Calculated properties

Task: estimate the r2SCAN result for InPdY (space group #189).
Answer: bulk modulus B_0 95 GPa

Q: What does r2SCAN, from the Fermi surface give for ZrY2N3 (space group #164)?
A: The average Drude plasma frequency is 4.71 eV.

Task: estimate the phonons alone in r2SCAN, at 300 K result for Sc5PS4 (space group #71).
Answer: r2SCAN electron mean free path at room temperature, including any spin-orbit correction 4.2 nm and intrinsic (phonon-limited) resistivity ρ_e-ph at room temperature (r²SCAN plus SOC correction, if any) 25.82 μΩ cm

Task: estimate the r2SCAN result for BiAl2As (space group #115).
Answer: electronic contribution to the dielectric constant from r2SCAN 11.16

Q: What does r2SCAN's bands fitted to HSE06's (with spin-orbit coupling) give for SnZrO4 (space group #13) (temperature: 900, bands: hse06, carriers: electrons, doping: 19)?
A: The E_g of the adopted band structure in HSE06 with spin-orbit interaction is 5.25 eV.

Task: estimate the r2SCAN+rVV10 result for Cs2Th3Te6 (space group C2/m).
Answer: ρ 6.06 g/cm^3, signed distance to the hull of all other phases (positive above) 40 meV per atom, atomization energy per atom 4.61 eV per atom and DOS at the Fermi level 0.64 per eV per atom

Task: estimate the r2SCAN+rVV10 result for Tl4Te3Se (space group I4/mcm).
Answer: magnetic moment per atom 0.00 μB/atom

Task: estimate the r2SCAN result for WNb (space group #65).
Answer: atomic volume 16.7 Å3/atom

Q: What does r2SCANh give for ZnCa3O4 (space group #123)?
A: The formation energy is -2.74 eV per atom.

Q: What does r2SCAN give for the (110) surface of Tl2Ir2O7 (space group Fd-3m)?
A: The vacuum work function is 5.34 eV.

Q: What does r2SCAN give for the (411) facet of PbNi6La12 (space group #204) (no spin)?
A: The surface energy is 0.91 J/m2.

Task: estimate the r2SCANh result for LuZnGaO4 (space group P2/m).
Answer: computed smallest direct band-gap energy E_g,dir 3.81 eV, computed band gap in the presence of spin-orbit coupling 3.56 eV, ρ 7.48 g/cm^3 and signed distance to the hull of all other phases (positive above) 33 meV per atom

Q: What does r2SCAN give for the (001) facet of IrNaP (space group #129)?
A: The vacuum work function is 2.27 eV.

Task: estimate the r2SCAN+rVV10, without spin-orbit coupling, over all directions result for ZrMo2O8 (space group P-31c).
Answer: conduction-band effective mass 1.02 mₑ

Task: estimate the HSE06 result for Sr4Ti3O10 (space group I4/mmm).
Answer: computed electronic band gap 3.37 eV
As measured, Sr4Ti3O10 (I4/mmm) has a band gap of 3.39 eV (film, 49.3 nm, in the basal plane, ellipsometry and reflectivity).

Task: estimate the Boltzmann equation in r2SCAN+U+rVV10, with H's mass set to 19 result for GdH2Br (space group R-3m) (temperature: 300, mass of: H, mass: 19.0).
Answer: mean fractional linewidth ⟨Γ/ω⟩ at room temperature from the phonon BTE (r2SCAN+U, one element assigned a different mass) 1.55 %, off-diagonal fraction of the phonon thermal conductivity at room temperature in an r2SCAN+U BTE calculation with the mass of one atomic species changed 2.35 %, relative contribution of four-phonon processes to the scattering of heat-carrying modes at room temperature, from the r²SCAN+U Boltzmann transport equation with the atomic mass of one element modified 4.6 % and κ-weighted median phonon MFP at room temperature with mass substitution on one element (Boltzmann transport, r2SCAN with Hubbard U) 24.9 nm